Q: What does HSE12s give for hexagonal FeB in P-6m2 (under uniaxial strain of +1.5% in the [1-100] direction, other dimensions fixed)?
A: The calculated band-gap energy is 0.00 eV.
In experiments on unstrained FeB (Pnma), the band gap is 0 eV (a metal, no gap).

Task: estimate the HSE06 result for tetragonal Sb₂PBi in I-42d.
Answer: calculated band-gap energy 0.00 eV

Task: estimate the HSE06 result for monoclinic PbSn₂ZnSe₄ in P2/m.
Answer: calculated band-gap energy 0.00 eV

Task: estimate the PBEsol result for monoclinic MgBe₃Ge₄P₈ in C2 (-2.25% (001) biaxial strain).
Answer: calculated band-gap energy 0.61 eV

Q: What does r2SCAN give for tetragonal TiMoN in I4₁md?
A: The calculated band-gap energy is 0.00 eV.

Task: estimate the PBEsol result for Li2HPSe4 in P1.
Answer: calculated band-gap energy 1.58 eV

Task: estimate the GFN1-xTB (tight binding) result for WSe2 in P-6m2 (at 8 GPa).
Answer: calculated band-gap energy 1.20 eV
In experiments on WSe2 (P-6m2), the optical gap is 1.74 eV (film, 1 layer, 0 K, photoluminescence of the neutral exciton).

Task: estimate the mBEEF result for tetragonal La₆FeCoSn₂ in I4mm (-3% [100] uniaxial strain).
Answer: calculated band-gap energy 0.00 eV

Task: estimate the HSE06 result for monoclinic Zn₄HfGeO₈ in C2/m.
Answer: calculated band-gap energy 3.23 eV

Task: estimate the LDA result for Ag12AuIn3 in P4/mmm.
Answer: calculated band-gap energy 0.00 eV

Q: What does LDA give for rhombohedral ScInGaNiO₆ in R3?
A: The calculated band-gap energy is 0.00 eV.

Task: estimate the GW (G₀W₀@r²SCAN) result for triclinic C₁₀H₂F₄O₂S in P-1.
Answer: calculated band-gap energy 5.52 eV

Q: What does HSE06 give for NaSnTe2 in I4/mcm?
A: The calculated band-gap energy is 0.00 eV.

Q: What does rMS-RPBEl give for MoW2S4Se2 in P-3m1?
A: The calculated band-gap energy is 0.00 eV.

Task: estimate the HISS result for orthorhombic Co₅Ni₃Pt₂ in Amm2.
Answer: calculated band-gap energy 0.00 eV

Q: What does HSE06 give for BeCu2PbSe4 in Aem2?
A: The calculated band-gap energy is 0.00 eV.